{"compound": "Ca3(PO4)2", "space_group": "R-3", "method": "hybrid DFT (HSE06)", "computed band gap [eV]": 7.52}
{"compound": "trigonal Rb₂WSb₆O₁₈(IO₃)₂", "space_group": "P3̄m1, trigonal", "method": "HSE06+D3", "computed band gap [eV]": 4.02}
{"compound": "monoclinic Hf₁₇TiO₁₉N₁₁", "space_group": "Cm, monoclinic", "method": "DFT (r2SCAN)", "computed band gap [eV]": 1.13}
{"compound": "CoOsO4", "space_group": "C2/m", "method": "hybrid DFT (HSE06)", "computed band gap [eV]": 0.98}
{"compound": "triclinic Ag₅CuV₂O₈", "space_group": "P1, triclinic", "method": "hybrid DFT (HSE06)", "computed band gap [eV]": 1.86}
{"compound": "trigonal Li₂MgHf₂N₄", "space_group": "P3m1, trigonal", "method": "DFT (r2SCAN)", "computed band gap [eV]": 0.72}
{"compound": "SiO2", "space_group": "Cmc21", "method": "hybrid DFT (HSE06)", "computed band gap [eV]": 7.70, "measured": "SiO2 (phase not stated): band gap 9.0 eV (indirect)"}
{"compound": "tetragonal HgZn₆BeTe₈", "space_group": "P4̄2m, tetragonal", "method": "G0W0 with spin-orbit coupling", "computed band gap [eV]": 1.99}
{"compound": "orthorhombic Ta₄BTe₈", "space_group": "Pbam, orthorhombic", "method": "hybrid DFT (HSE06)", "computed band gap [eV]": 0.00}
{"compound": "MgZnI4", "space_group": "Pnma", "method": "hybrid DFT (HSE06)", "computed band gap [eV]": 3.54}
{"compound": "cubic RbBaZnIO₆", "space_group": "F4̄3m, cubic", "method": "DD-r²SCANH with spin-orbit coupling", "computed band gap [eV]": 2.55}
{"compound": "monoclinic La₂MnNbO₆", "space_group": "P2₁/c, monoclinic", "method": "DFT (r2SCAN)", "computed band gap [eV]": 0.40}
{"compound": "rhombohedral Sr₂Ca₂Ni₁₃", "space_group": "R3̄m, rhombohedral", "method": "DFT (r2SCAN)", "computed band gap [eV]": 0.00}
{"compound": "orthorhombic Ga₂Se₃", "space_group": "Imm2, orthorhombic", "method": "hybrid DFT (HSE06)", "computed band gap [eV]": 1.59, "measured": "Ga2Se3 (β, Cc): band gap 1.96 eV (300 K, indirect, electroabsorption)"}
{"compound": "cubic Cs₆WO₄TeF₂", "space_group": "F4̄3m, cubic", "method": "hybrid DFT (HSE06)", "computed band gap [eV]": 2.74}
{"compound": "triclinic Mg₃W₄Se₄S₄Cl₆", "space_group": "P1, triclinic", "method": "G0W0 with spin-orbit coupling", "computed band gap [eV]": 2.15}
{"compound": "monoclinic Na₂GeSe₃", "space_group": "P2₁/c, monoclinic", "method": "hybrid DFT (HSE06)", "computed band gap [eV]": 2.67, "measured": "band gap 2.6 eV (absorption edge in optical transmission)"}
{"compound": "Rb2Ta2MoTeO12", "space_group": "C2", "method": "hybrid DFT (HSE06)", "computed band gap [eV]": 4.14}
{"compound": "tetragonal K₂CaF₄", "space_group": "I4/mmm, tetragonal", "method": "DFT (r2SCAN)", "computed band gap [eV]": 6.76}
{"compound": "Zn3SiAs2S2", "space_group": "P-4m2", "method": "G0W0 with spin-orbit coupling", "computed band gap [eV]": 1.77}
{"compound": "orthorhombic Ba₃Zn₂(BO₃)₃F", "space_group": "Pnma, orthorhombic", "method": "hybrid DFT (HSE06)", "computed band gap [eV]": 5.27}
{"compound": "orthorhombic K₂PdAs₂", "space_group": "Cmcm, orthorhombic", "method": "hybrid DFT (HSE06)", "computed band gap [eV]": 0.00}
{"compound": "orthorhombic CaSn₂GeO₇", "space_group": "Cmcm, orthorhombic", "method": "HSEsol", "computed band gap [eV]": 3.44}
{"compound": "TlF3", "space_group": "Pnma", "method": "DFT (r2SCAN)", "computed band gap [eV]": 1.98}
{"compound": "PbCuO2", "space_group": "Imma", "method": "hybrid DFT (HSE06)", "computed band gap [eV]": 1.95}
{"compound": "Li4Ba2Cu11", "space_group": "P-3m1", "method": "r²SCAN+rVV10", "computed band gap [eV]": 0.00}
{"compound": "monoclinic Sc₂W₃N₆", "space_group": "Cm, monoclinic", "method": "DFT (r2SCAN)", "computed band gap [eV]": 0.32}
{"compound": "trigonal NiGa₂Se₄", "space_group": "P3̄m1, trigonal", "method": "hybrid DFT (HSE06)", "computed band gap [eV]": 1.51}
{"compound": "Ba3Si2Te2", "space_group": "P2/c", "method": "r²SCANh", "computed band gap [eV]": 1.70}
{"compound": "CsNb6O5(BO3)2", "space_group": "P-3m1", "method": "DFT (r2SCAN)", "computed band gap [eV]": 0.00}
{"compound": "monoclinic AgGaGe₂O₆", "space_group": "C2/c, monoclinic", "method": "hybrid DFT (HSE06)", "computed band gap [eV]": 3.17}
{"compound": "KLi2P", "space_group": "Pmmn", "method": "DD-r²SCANH", "computed band gap [eV]": 2.33}